How well do first-principles methods describe VSb2O5 (Pnma)?

### Density
| source | value | notes |
|---|---|---|
| r²SCAN+U | 5.16 g/cm³ | calculated |
| expt. | 5.26 g/cm³ | stibivanite-2O, calculated from X-ray cell |

### Volume
| source | value | notes |
|---|---|---|
| r²SCAN+U | 15.06 Å³/atom | calculated |
| expt. | 14.77 Å³/atom | diffraction |